First-principles data

crystal	symmetry	theory	mean atomic volume [A^3/atom]	experiment
O6 Sc1 Sr2 Ta1	#38	SevenNet-0 (machine-learned potential)	14	-
B11 ZrAg	-	MEAM (force field)	20	volume 19.85 Å³/atom (diffraction)